Simulation summary

MoSe₂ (molybdenum diselenide), freestanding sheet by PBE0@PBE -> theoretical minimum direct band gap 2.742 eV
tetragonal AgAl₄Ni₂Ru [P4/mmm] by revTPSS -> near-Fermi-level density of states (DOS, window half-width ≈ 0.2 eV) 0.458 states/eV per atom
tetragonal IrLaSi₃ [I4mm], -0.75% biaxial strain parallel to (110) by DFT (r2SCAN) (remark: without LO-TO splitting) -> highest phonon wavenumber at q = 0 (without LO–TO splitting) 388 cm⁻¹
cubic In₂LiRu [Fm3̄m], +1.5% biaxial strain parallel to (110) by SevenNet-0 (machine-learned potential) (remark: without LO-TO splitting) -> highest phonon wavenumber at q = 0 (without LO–TO splitting) 252 cm⁻¹
ZrMoS4, sheet, +2% biaxial strain in its plane by DFT (PBE) -> energy difference ΔE with respect to the unstrained lattice 10.59 meV/atom, average in-plane stress (tensile positive) 2.355 N/m
hcp Rh [P63/mmc] by DFT (PBE) (remark: doubtful) -> near-Fermi-level density of states (DOS, window half-width ≈ 0.2 eV) 1.737 states/eV per atom
cubic BaO₆PbSnTi [F4̄3m], uniaxial strain ∥ [001]: -1.2% by DFT (PBE) -> mean atomic volume 13.5 Å^3/atom
trigonal selenium, uniaxial strain ∥ [112̄0]: -0.75% by DFT (LDA) (remark: doubtful: it relaxed to a cell whose proportions differ from the given one's by over 8%) -> mean atomic volume 23.5 Å^3/atom; vs observed: unstrained Se (P3121): volume 26.10 Å³/atom (diffraction)
orthorhombic MnNi [Amm2], uniaxial strain ∥ [010]: +3% by DFT (PBEsol) -> cell parameter a 3.995 Å, unit-cell parameter b 2.583 Å, c lattice constant 4.219 Å, volumetric mass density 8.669 g/cc, avg. NN distance r_NN 2.467 Å, smallest first-neighbour distance of manganese 2.467 Å
Sr2CrReO6 [Fm-3m], -3% biaxial strain in the (111) plane by CHGNet 0.3.0 (machine-learned potential) -> energy difference ΔE with respect to the unstrained lattice 15.55 meV/atom, mean in-plane stress σ_∥ (positive = tensile) -7.105 GPa
tetragonal Al₂AsP [P4̄m2], with the lattice vectors of Ga₂PAs by DFT (LDA) (remark: doubtful) -> electron band mass 0.32 mₑ
tetragonal AlInSb₂ [P4̄m2], uniaxial strain ∥ [001]: +2.4% by DFT (PBE) -> mean atomic volume 33.7 Å^3/atom
trigonal S₂Se₄Sn₃ [P3̄m1] by r2SCAN+D3(BJ) -> formation energy per atom -0.48 eV/atom
orthorhombic B₄CoLu₂Ru₅ [Cmmm], +2% biaxial strain parallel to (010) by DFT (PBEsol) -> longest Co bond length in the first coordination shell 2.119 Å, lattice strain perpendicular to the (010) planes -1.783 %
Sn2PbP2 [P-4m2] by PET-MAD-S 1.6 (machine-learned potential) -> mean atomic volume 25.2 Å^3/atom
tetragonal Sc₂CH₂ [I4̄m2] by PET-OMAD-S (machine-learned potential) -> lowest Γ-point phonon frequency excluding acoustic modes (imaginary reported as negative) 187.5 cm⁻¹
As (arsenic), freestanding sheet by DFT (r2SCAN) -> average two-dimensional elastic modulus E_2D 40.68 N/m
orthorhombic As₅Ga₄In [Imm2], biaxially strained by +2% in the (001) plane, cell otherwise fixed by AM05 -> energy difference ΔE with respect to the unstrained lattice 8.134 meV/atom, mean in-plane stress σ_∥ (positive = tensile) 2.537 GPa
MgCd3S2Se2 [Amm2] by PBE+D3(BJ) -> mean atomic volume 26.1 Å^3/atom
tetragonal As₂Ga₃P [I4̄m2] by LAK -> harmonic mean of the directional hole effective masses 0.172 mₑ
alpha-Si3N4 [P31c], +1.6% uniaxial strain along [0001], other dimensions held by GFN1-xTB (tight binding) -> electron band mass 0.94 mₑ; vs observed: Si3N4 (amorphous): electron mass 0.5 m_e (film, approximate value)
W2Se3Te, sheet, +0.75% uniaxial strain in its plane, at right angles to a shortest lattice vector by DFT (PBEsol) (remark: doubtful) -> VBM depth below vacuum 5.24 eV
tetragonal Al₃NiPtRu [P4mm] by DFT (PBE) -> mean atomic volume 13.5 Å^3/atom
orthorhombic Ni₂Pt [Cmcm] by DFT (PBE) (remark: doubtful: it includes the strain energy of another functional's geometry) -> relative energy E_rel (reference: I4/mmm ordering) -31.73 meV/atom
tetragonal AgLi₅O₂S [P4/mmm], uniaxial strain ∥ [100]: +1.5% by DFT (PBE) (remark: doubtful) -> electron band mass 0.75 mₑ
hexagonal WN (tungsten mononitride) [P6₃/mmc] by DFT (PBEsol) (remark: without LO-TO splitting) -> highest phonon wavenumber at q = 0 (without LO–TO splitting) 628 cm⁻¹
gamma-indium monoselenide, uniaxial strain ∥ [112̄0]: -0.8% by HSE06+D3(BJ)-ATM -> theoretical band-gap energy 1.06 eV; vs observed: unstrained InSe (γ, R3m): band gap 1.26 eV (single crystal, 300 K, direct)
niningerite (magnesium sulfide) by DFT (PBE) -> mean atomic volume 17.8 Å^3/atom; vs observed: volume 17.61 Å³/atom (diffraction)
cubic Ag₃Sn [Pm3̄m] by MS2 -> near-Fermi-level density of states (DOS, window half-width ≈ 0.2 eV) 0.306 states/eV per atom, ⟨v_F⟩ 11.54 10⁵ m/s
tetragonal CHf₄N₂ [I4/mmm] by LAK -> theoretical band-gap energy 0.00 eV
hexagonal NbS₈W₃ [P6̄m2] by GFN1-xTB (tight binding) -> near-Fermi-level density of states (DOS, window half-width ≈ 0.4 eV) 0.260 states/eV per atom, Voigt–Reuss–Hill shear modulus 27.71 GPa, VRH-averaged elastic modulus E 72.09 GPa, elastic constant C11 179.8 GPa, elastic constant C12 40.85 GPa, elastic constant C13 14.71 GPa
hexagonal GeTi [P6₃/mmc], with the lattice vectors of SnGe by DFT (PBE) (remark: doubtful) -> near-Fermi-level density of states (DOS, window half-width ≈ 0.2 eV) 0.592 states/eV per atom, ⟨v_F⟩ 2.453 10⁵ m/s